Calculated properties

r²SCAN+rVV10, against HSE06's band edges predicts that the Ge_{Ta} defect in Ba3TaAs3O (#62) has an EA − EV of 0.39 eV and a depth of the defect's deepest level from the nearer band edge of 0.39 eV. r2SCAN meta-GGA gives ScInS3 (#141) a modulus of rigidity of 24 GPa and a Young's modulus of 64 GPa. B3LYP predicts that YAl26P27 (#216) has a magnetic moment per atom of 0.00 Bohr magnetons per atom. r2SCAN meta-GGA predicts that the YMgAu(0001) surface (#189) has a surface energy of 1.14 J m-2. derived from the study of a defect (r²SCAN, against HSE06's band edges), and from the study of self-trapping (r²SCAN, with the carrier's self-interaction removed) predicts that Ca3Al3SbSi2O14 (#150) has an energy to replace an electron hole with H⁺ of -1.29 eV. r²SCAN+U ΔSCF, scaled to measurement gives SrMg3SiN4 (#88) an estimated energy of the first Ce³⁺ 4f–5d absorption band of 2.54 eV. r²SCAN+rVV10 gives CdZn2Te2S (#36) a heat of formation of -0.63 eV/atom. r2SCAN meta-GGA gives RhPd23Sb12Te12 (#146) a heat of formation of -0.40 eV/atom. r²SCAN+rVV10 predicts that ZrSnSe4 (#164) has an average volume per atom of 26.0 Å³/atom. r²SCANh gives BaCu2Te2 (#62) a magnetic moment per atom of 0.00 Bohr magnetons per atom. r2SCAN meta-GGA gives the MgRh3(110) surface (#221) an E_vac − EF of 4.39 eV. r²SCAN+rVV10 predicts that 2H-tantalum disulfide has a heat of formation of -1.21 eV/atom. In the lab, it shows a formation enthalpy of -354 kJ/mol, or -1.223 eV/atom (powder, Kubaschewski's thermochemical tables). r2SCAN meta-GGA gives FeB-type zirconium monosilicide a heat of formation of -0.98 eV/atom. In the lab, it shows a formation enthalpy of -37 kcal/mol (FeB type, 298 K). r2SCAN meta-GGA gives the (201) surface of Ba17SrCr12S36 (C2) (remark: may be polar) a surface energy of 0.69 J m-2. r²SCANh predicts that Ca8PbZn7O16 (Cm) has a magnetic moment per atom of 0.00 Bohr magnetons per atom. r²SCAN+rVV10 predicts that the neutral Va_{Se} defect in Bi2TeSe2 (#160) has a M_tot(with vacancy) − M_tot(pristine) of 0.00 μ_B. r²SCAN+rVV10 predicts that FeAl15Sb12As4 (#160) has a magnetic moment per atom of 0.09 Bohr magnetons per atom. r²SCAN+rVV10 predicts that LiMn(CO3)2 (#2) has a magnetic moment per atom of 0.00 Bohr magnetons per atom. r²SCAN+rVV10 gives the (101) surface of Sc3BO6 (Pnma) a surface energy of 1.70 J m-2. HSE06 hybrid DFT predicts that La17Sn6VO36 (P1) has a calculated band gap of 3.01 eV. PBE0 predicts that cubic ytterbium(II) fluoride (spin-paired calculation) has an average volume per atom of 14.8 Å³/atom. HSE06 hybrid DFT predicts that Nd3NS3 (Pnma) (remark: 4f levels left out) has a calculated Eg^dir of 1.91 eV. r2SCAN meta-GGA predicts that the Ru3Si(102) surface (#123) has an E_vac − EF of 5.12 eV. the study of doping limits (r²SCAN, against HSE06's band edges) gives monoclinic copper germanium sulfide an upper limit of the Fermi level under n-type doping, measured down from the CBM of 0.33 eV, a p-type dopability limit above the valence band edge of -0.33 eV and a lower of the two doping limits, each measured into the gap from its band edge of -0.33 eV.